First-principles data

* monoclinic Al2GaN3 (Cm, #8), neutral oxygen in an interstitial position (O(i)), cell size N_atoms = 36: PBE0@PBE theoretical widest gap in the density of states around EF 5.372 eV, theoretical E_gap (HOMO-LUMO) 5.372 eV [measured: Al2GaN3 (alloy, P63mc): band gap = 4.87 eV (film, optical transmittance and reflectance)]
* B1 lithium chloride, silver-for-lithium substitution (AgLi), 1/27 substitution: DFT (PBEsol) theoretical widest gap in the density of states around EF 4.390 eV, theoretical E_gap (HOMO-LUMO) 4.390 eV [measured: undoped LiCl (NaCl structure, Fm-3m): band gap = 9.5 eV (approximate value)]
* MgZn2O3 (Pmm2): DFT (PBEsol) theoretical widest gap in the density of states around EF 1.279 eV, theoretical E_gap (HOMO-LUMO) 1.279 eV [measured: MgZn2O3 (alloy, P63mc): band gap = 3.99 eV (film, optical transmission)]
* rhombohedral copper chromium disulfide (R3m, #160), neutral copper-on-chromium antisite (CuCr), cell size N_atoms = 28: DFT (r2SCAN) (remark: doubtful: the moment doesn't fit the electron count, so bands are partly filled on this k-mesh) theoretical widest gap in the density of states around EF 0.707 eV, theoretical E_gap (HOMO-LUMO) 0.000 eV [measured: CuCrS2 (R3m): band gap = 0.83 eV (nanostructure, UV-vis-NIR absorption)]
* tetragonal GaIn2AlAs4 (P-42m, #111), silicon-for-indium substitution (SiIn), 1/8 substitution: DFT (PBEsol) theoretical widest gap in the density of states around EF 0.210 eV, theoretical E_gap (HOMO-LUMO) 0.000 eV
* orthorhombic Hf3Ge3N8 (Imm2, #44): DFT (PBE) theoretical widest gap in the density of states around EF 0.909 eV, theoretical E_gap (HOMO-LUMO) 0.909 eV
* orthorhombic CdMgS2O8 (Amm2, #38), nitrogen-for-oxygen substitution (NO) (site 2 of 4), with 6.25% nitrogen: DFT (PBEsol) theoretical widest gap in the density of states around EF 2.723 eV, theoretical E_gap (HOMO-LUMO) 0.926 eV
* monoclinic Mo4S3Se3Te2 (Pm, #6), neutral tellurium vacancy (VTe) (site 2 of 2), cell size N_atoms = 24: hybrid DFT (HSE06) theoretical widest gap in the density of states around EF 0.474 eV, theoretical E_gap (HOMO-LUMO) 0.474 eV
* half-Heusler SnAuSc, yttrium-for-scandium substitution (YSc), with 25% yttrium: DFT (r2SCAN) theoretical widest gap in the density of states around EF 0.226 eV, theoretical E_gap (HOMO-LUMO) 0.226 eV
* orthorhombic TiGeO4 (Cmmm, #65), indium-for-germanium substitution (InGe), with 25% indium: DFT (r2SCAN) theoretical widest gap in the density of states around EF 1.990 eV, theoretical E_gap (HOMO-LUMO) 0.000 eV
* Li6ZnCl8 (Fm-3m): DFT (r2SCAN) theoretical widest gap in the density of states around EF 5.051 eV, theoretical E_gap (HOMO-LUMO) 5.051 eV
* monoclinic Al7InN4P4 (Cm, #8), germanium-for-aluminum substitution (GeAl) (site 7 of 7), with 7.14% germanium: DFT (LDA) theoretical widest gap in the density of states around EF 0.401 eV, theoretical E_gap (HOMO-LUMO) 0.000 eV
* monoclinic Zn3Hg2S5 (Cm, #8), neutral mercury-on-zinc antisite (HgZn) (site 2 of 3), cell size N_atoms = 30: hybrid DFT (HSE06) theoretical widest gap in the density of states around EF 1.372 eV, theoretical E_gap (HOMO-LUMO) 1.372 eV
* rhombohedral InGaO3 (R3, #146), zinc-for-indium substitution (ZnIn) (3-fold site), with 12.5% zinc: DFT (PBEsol) theoretical widest gap in the density of states around EF 1.676 eV, theoretical E_gap (HOMO-LUMO) 0.000 eV [measured: undoped InGaO3 (β-Ga2O3 type, C2/m): band gap = 3.3 eV (approximate)]
* rhombohedral lithium gallium sulfide (R3m, #160), lead-for-lithium substitution (PbLi), 1/7 substitution: DFT (PBE) theoretical widest gap in the density of states around EF 0.466 eV, theoretical E_gap (HOMO-LUMO) 0.000 eV [measured: undoped LiGaS2 (Pna21): band gap = 4.15 eV]
* tetragonal Si5GeN8 (I-4, #82), indium-for-silicon substitution (InSi) (site 2 of 2), with 20% indium: HSEsol theoretical widest gap in the density of states around EF 3.125 eV, theoretical E_gap (HOMO-LUMO) 0.000 eV, cell spin magnetic moment 1 μ_B, maximum spin magnetic moment on a single atom 0.118 μ_B
* orthorhombic GeSiO4 (Pmmm, #47): RPBE theoretical widest gap in the density of states around EF 3.045 eV, theoretical E_gap (HOMO-LUMO) 3.045 eV
* monoclinic AlGa4P4As (Cm, #8), silicon-for-gallium substitution (SiGa) (site 1 of 4), 1/12 substitution: DFT (r2SCAN) theoretical widest gap in the density of states around EF 1.348 eV, theoretical E_gap (HOMO-LUMO) 0.000 eV
* monoclinic Sn3HfO8 (P2/m, #10), bismuth-for-tin substitution (BiSn) (site 2 of 2), 1/6 substitution: DFT (LDA) theoretical widest gap in the density of states around EF 1.094 eV, theoretical E_gap (HOMO-LUMO) 0.000 eV
* monoclinic Ga2In2N3As (Pm, #6), neutral arsenic vacancy (VAs), cell size N_atoms = 32: DFT (PBE) theoretical widest gap in the density of states around EF 0.263 eV, theoretical E_gap (HOMO-LUMO) 0.000 eV
* 3C-carborundum (F-43m, #216), neutral carbon vacancy (VC), cell size N_atoms = 54: DFT (PBE) theoretical widest gap in the density of states around EF 1.411 eV, theoretical E_gap (HOMO-LUMO) 0.000 eV [measured: undoped SiC (cubic, F-43m): band gap = 2.39 eV (300 K)]
* monoclinic Zn4CdS5 (Cm, #8), neutral cadmium-on-zinc antisite (CdZn) (site 1 of 4), cell size N_atoms = 30: DFT (PBEsol) theoretical widest gap in the density of states around EF 1.549 eV, theoretical E_gap (HOMO-LUMO) 1.549 eV [measured: Zn4CdS5 (alloy, F-43m): band gap = 3.25 eV (film, 190 nm, optical absorption)]
* HfZrO4 (P21/m), neutral Hf interstitial, 24-atom cell: HSE06@PBE theoretical widest gap in the density of states around EF 3.225 eV, theoretical E_gap (HOMO-LUMO) 1.533 eV
* trigonal ZnCd3S3Se (P3m1, #156): DFT (PBEsol) theoretical widest gap in the density of states around EF 0.994 eV, theoretical E_gap (HOMO-LUMO) 0.994 eV
* BaSnP2O8 (C2/m), neutral O vacancy (site 2 of 3), 36-atom cell: HSEsol theoretical widest gap in the density of states around EF 4.871 eV, theoretical E_gap (HOMO-LUMO) 4.871 eV [measured: undoped BaSnP2O8 (C2/m): optical gap = 3.65 eV (UV absorption edge, UV-Vis absorption)]
* orthorhombic GeCu2O4 (Fddd, #70), antimony-for-copper substitution (SbCu), 1/8 substitution: PBEsol0 (remark: doubtful: the moment doesn't fit the electron count, so bands are partly filled on this k-mesh) theoretical widest gap in the density of states around EF 1.312 eV, theoretical E_gap (HOMO-LUMO) 0.000 eV, cell spin magnetic moment 0.500 μ_B, maximum spin magnetic moment on a single atom 0.737 μ_B
* tetragonal AlGaIn2N4 (I-4, #82), cadmium-for-gallium substitution (CdGa), 1/4 substitution: mBJ (remark: doubtful) theoretical widest gap in the density of states around EF 0.875 eV
* monoclinic Al8As7Sb (C2, #5): r2SCAN+rVV10 theoretical widest gap in the density of states around EF 1.584 eV, theoretical E_gap (HOMO-LUMO) 1.584 eV
* orthorhombic SnInLiO4 (Pmc21, #26), neutral indium vacancy (VIn), cell size N_atoms = 28: PBE0 (remark: doubtful) theoretical widest gap in the density of states around EF 1.100 eV
* tetragonal NiSi3P4 (I-42m, #121), neutral lithium in an interstitial position (Li(i)), cell size N_atoms = 32: DFT (PBE) theoretical widest gap in the density of states around EF 0.294 eV, theoretical E_gap (HOMO-LUMO) 0.000 eV
* orthorhombic Zr3HfO8 (Pmm2, #25), neutral oxygen vacancy (VO) (site 4 of 6), cell size N_atoms = 24: PBE0@PBE theoretical widest gap in the density of states around EF 3.417 eV, theoretical E_gap (HOMO-LUMO) 2.580 eV
* trigonal ZnCdSeTe (P3m1, #156): PBE0 theoretical widest gap in the density of states around EF 1.602 eV, theoretical E_gap (HOMO-LUMO) 1.602 eV